DFT results

- ordered In0.25Al0.75P0.5As0.5 (space group No. 8), O-on-P substitution (O_P) (next to 3 Al and 1 In), 1 in 8: r2SCAN computed gap between filled and empty levels 0.379 eV
- intermetallic MgPd4In3 (space group No. 139), neutral Pd-on-Mg antisite (Pd_Mg), 32-atom cell: HISS density of states within about 0.4 eV of the Fermi level 0.272 states/eV per atom
- C3NS4Y8 (space group No. 166), neutral S vacancy defect (Vac_S) (site 1 of 2), 32-atom cell, from the pure elements: r2SCAN+SOC defect formation energy 5.18 eV
- CoNi2Se4 (space group C2/m), (010) surface, 3.6 Å film: HSE06 computed band gap 0.00 eV
- intermetallic ZrAu2Al(110) (space group No. 225), 4.6 Å film: HSE06 work function 4.17 eV
- magnesium silicide (Mg2Si) (space group No. 129), (100) surface, 8.3 Å film: r2SCAN work function 3.58 eV
- HfPt2S2Se4 (space group No. 156), neutral S vacancy defect (Vac_S) (next to 3 Hf), 36-atom cell, from the pure elements: MACE-MPA-0+D3(BJ) (machine-learned potential) defect formation energy 4.00 eV
- OSeU (space group No. 129): HSE06 (remark: doubtful) computed band gap 0.23 eV
- Br5Fr2NbSe (space group No. 107): PET-MAD-S 1.6+D3(BJ) (machine-learned potential) volume 34.5 Å³ per atom
- titanium telluride (Ti5Te) (space group No. 65): r2SCAN+SOC energy of formation -0.22 eV per atom
- chalcopyrite As2BeGe(110), 11.4 Å film: LDA electron affinity 4.79 eV
- ordered Mo0.5W0.5Fe2Pt3 (space group No. 139): EAM (force field) volume 13.9 Å³ per atom
- AsBa2BiCd (space group No. 36): PBEsol (remark: without LO-TO splitting) top optical phonon 151 cm⁻¹
- AsRhS (space group No. 29): HISS computed band gap 2.36 eV [measured: AsRhS (phase not stated): band gap 1.2 eV]
- GeRh2SiSr (space group No. 67), Sb-on-Si substitution (Sb_Si), 1 in 6: PET-OMat-S (machine-learned potential) substitution energy 0.58 eV
- 1T-S2V (space group No. 164), Mo-on-vanadium substitution (Mo_V), 1 in 9: LDA density of states within about 0.4 eV of the Fermi level 0.552 states/eV per atom, net spin moment of the cell 0.000 μB, largest spin moment on one atom 0.000 μB
- vanadium aluminum carbide (V3Al2C) (space group No. 213), B-on-C substitution (B_C), 1 in 4: r2SCAN+D3(BJ)-ATM density of states within about 0.4 eV of the Fermi level 0.480 states/eV per atom
- intermetallic Mg4NiCu2 (space group No. 166): HSE06 density of states within about 0.4 eV of the Fermi level 0.318 states/eV per atom
- hafnium iridium silicide (Hf2IrSi2) (space group No. 127): PBEsol volume 15.9 Å³ per atom
- Ba4ZnCdAs2Sb2 (space group Cm): HSE06 median energy of the optical transitions 3.353 eV
- palladium telluride (Pd3Te2) (space group No. 63), Cd-on-Pd substitution (Cd_Pd) (9-fold site), 8.33% Cd: r2SCAN lattice constant a 3.976 Å, lattice constant b 12.87 Å, lattice constant c 7.962 Å, mean distance from the doped site to its 9 nearest neighbours 2.959 Å, change in volume per atom 2.717 %
- sodium zirconium vanadium fluoride (NaZr2VF11) (space group No. 12), O-on-F substitution (O_F) (site 4 of 5), 1 in 22: r2SCAN substitution energy 1.67 eV
- intermetallic Mg5Sc4 (space group No. 139), In-on-Mg substitution (In_Mg) (next to 8 Mg and 4 Sc), 20% In: r2SCAN+SOC density of states within about 0.4 eV of the Fermi level 0.821 states/eV per atom
- beta-O2Se (space group No. 26), Nb-on-Se substitution (Nb_Se) (site 1 of 2), 1 in 8: optB88-vdW net spin moment of the cell 1 μB, largest spin moment on one atom 0.706 μB
- rubidium palladium hydride (Rb2PdH4) (space group No. 136): PBEsol volume 20.3 Å³ per atom [measured: volume 20.60 Å³/atom (diffraction)]
- Ba2Cd (space group I4/mmm), (110) surface, 17.8 Å film: HSE06 work function 2.51 eV
- fluorite-type BaF2: PET-MAD-S 1.6 (machine-learned potential) volume 19.8 Å³ per atom [measured: volume 19.86 Å³/atom (diffraction)]
- BO3Sb (space group No. 2): rVV10 hole mass (harmonic mean over directions) 1.429 m_e
- ordered Ta0.75Nb0.25P (space group No. 8): PBEsol density of states within about 0.4 eV of the Fermi level 0.479 states/eV per atom, energy of mixing from TaP and NbP in the Cmcm structure -0.623 meV/atom
- cesium tin bromide (CsSn2Br5) (space group No. 140): N12-SX computed band gap 3.28 eV [measured: band gap 3.3 eV (powder, diffuse reflectance)]
- hafnium selenide (Hf3Se) (space group No. 63), Zr-on-Hf substitution (Zr_Hf) (15-fold site), 1 in 18: optB88-vdW (remark: doubtful: it includes the strain energy of another functional's geometry) substitution energy -0.22 eV
- Au4InSnSb2 (space group I4/mmm), Pd substituting for Au (next to 2 In, 2 Sb and 2 Sn), 1 in 16: r2SCAN lattice constant a 5.665 Å, lattice constant c 11.43 Å, mean distance from the doped site to its 6 nearest neighbours 2.764 Å, change in volume per atom -0.724 %